Calculated properties

We ran r2SCAN+U on monoclinic NiTiSiO5 in P2_1/c, No. 14 and found that its volumetric mass density is 3.86 g/cm^3 and its E_compound − E_competing phases is 82 meV per atom.

When monoclinic AuGaSiO5 in P2_1/c, No. 14 is calculated with r2SCAN, the average volume per atom is 11.7 Å^3/atom.

We ran r2SCAN+rVV10 on Nb4P3N in P-6m2 and found that its net magnetic moment μ is 0.00 Bohr magnetons per atom.

When hexagonal Ti3W2B4C3 in P-6m2, No. 187 is calculated with r2SCAN, the volumetric mass density is 8.65 g/cm^3, the E_compound − E_competing phases is 100 meV per atom, the cohesive energy per atom is 7.16 eV per atom and the density of states at the Fermi level is 0.25 per eV per atom.

We ran r2SCAN on tetragonal MgSe in P4_2/mnm, No. 136 and found that its average volume per atom is 27.4 Å^3/atom.

When tetragonal MnCoAl in P4mm, No. 99 is calculated with r2SCAN, the bulk modulus is 115 GPa.

We ran r2SCAN on Heusler Co2MnSi and found that its calculated VBM–CBM gap is 0.00 eV. In the lab, it shows a band gap of 0 eV (full-Heusler, metallic, no gap).

We ran r2SCAN on orthorhombic Mn2BiTe in Pnma, No. 62 and found that its modulus of elasticity in shear is 21 GPa and its elastic modulus is 54 GPa.

We ran an optimally tuned hybrid on wurtzite AlN and found that its calculated VBM–CBM gap is 6.48 eV. In the lab, it shows a band gap of 6.2 eV (wurtzite, 298 K).

We ran rev-vdW-DF2 on orthorhombic PdGeS3 in Pmma, No. 51 and found that its ΔHf is -0.37 eV per atom.

When orthorhombic YBiHfO5 in Pbca, No. 61 is calculated with r2SCAN+rVV10, the ΔHf is -3.12 eV per atom.

When cubic LiGa4GeSb3 in P-43m, No. 215 is calculated with r2SCAN+D4, the modulus of elasticity in shear is 40 GPa and the elastic modulus is 96 GPa.

When orthorhombic VSn2 in Fddd, No. 70 is calculated with PBEsol, the calculated VBM–CBM gap is 0.00 eV.

We ran r2SCAN on monoclinic Ba2WPN5 in P2_1/c, No. 14 and found that its calculated minimum direct energy gap is 2.08 eV.

We ran r2SCAN on CuIn3O6 in Ia-3 and found that its site magnetic moment (max.) is 0.98 Bohr magnetons, its net magnetization is 0.00 T and its energy advantage of parallel spin alignment over the best alternative arrangement is -25 meV per magnetic atom.

When tetragonal AlPO4 in P4_2/mnm, No. 136 is calculated with r2SCAN, the net magnetic moment μ is 0.00 Bohr magnetons per atom.

We ran r2SCAN+rVV10 on triclinic GeBN2Cl in P1, No. 1 and found that its ΔHf is -0.90 eV per atom.

We ran r2SCAN+U+rVV10 on Sr2CoO3Cl in Cmme and found that its site magnetic moment (max.) is 2.84 Bohr magnetons, its net magnetization is 0.00 T and its energy advantage of parallel spin alignment over the best alternative arrangement is -163 meV per magnetic atom. In the lab, Sr2CoO3Cl (P4/nmm) shows an ordered moment of 2.82 μB (for Co, 3 K, neutron powder diffraction).

We ran r2SCAN+U+rVV10 on delafossite CuFeO2 in R-3m and found that its bulk modulus is 165 GPa. Measurements on CuFeO2 (R-3m) find a bulk modulus of 156 GPa (delafossite, powder, 3rd-order Birch-Murnaghan fit, high-pressure XRD).

We ran r2SCAN on tetragonal CaAl2HfO6 in P4/mmm, No. 123 and found that its calculated minimum direct energy gap is 3.34 eV.

We ran r2SCAN on triclinic CuZn9O10 in P1, No. 1 and found that its bulk modulus is 147 GPa.

When the orthorhombic Mg2TcO4(0 1 1) surface in Imm2, No. 44 is calculated with r2SCAN (remark: may be polar), the specific surface energy is 1.80 J m⁻².

We ran r2SCAN on hexagonal AlTiN in P6_3/mmc, No. 194 and found that its ΔHf is -1.18 eV per atom.

When the rhombohedral HfN(01-12) surface in R-3m, No. 166 is calculated with PBEsol, the work function φ is 3.42 eV. Experimentally, HfN (Fm-3m) has a work function of 3.7 eV.

When hexagonal Mo20P13 in P-6, No. 174 (spin polarization neglected) is calculated with r2SCAN+rVV10, the volumetric mass density is 8.25 g/cm^3, the cohesive energy per atom is 5.54 eV per atom and the density of states at the Fermi level is 0.635 per eV per atom.

We ran PBEsol+DMFT at 600 K with a fixed double counting, paramagnetic on tetragonal CaLaCo2N2 in P-4m2, No. 115 (double counting: fixed, bands: pbesol, kelvin: 600) and found that its paramagnetic DMFT band gap is 0.0 eV, its DMFT mass enhancement 1/Z is 2.68, its Sommerfeld parameter γ per f.u. in dynamical mean-field theory (DMFT) is 46.1 mJ/(mol K²), its maximum single-axis long-lived local moment of the paramagnetic phase from DMFT is 0.90 Bohr magnetons and its maximum instantaneous local moment along a single axis (DMFT) is 1.63 Bohr magnetons.

We ran r2SCAN+U+rVV10 on triclinic NiNbF8 in P-1, No. 2 (remark: the magnetic order is undecided) and found that its site magnetic moment (max.) is 1.68 Bohr magnetons, its net magnetization is 0.09 T and its energy advantage of parallel spin alignment over the best alternative arrangement is 0.0 meV per magnetic atom.

We ran r2SCAN on Ba2LaGaS5 in Pbcm and found that its ΔHf is -2.08 eV per atom.

When trigonal Li2Zn3P2H2 in P-3m1, No. 164 is calculated with r2SCAN, the average volume per atom is 17.3 Å^3/atom.

When tetragonal Ba2CaSe in P4/nmm, No. 129 is calculated with r2SCAN, the net magnetic moment μ is 0.04 Bohr magnetons per atom.

When hexagonal W3OsC2 in P-6m2, No. 187 is calculated with r2SCAN, the ΔHf is -0.07 eV per atom.

When hexagonal Nb2PdSn2 in P6_3/mmc, No. 194 is calculated with r2SCAN, the average volume per atom is 19.8 Å^3/atom.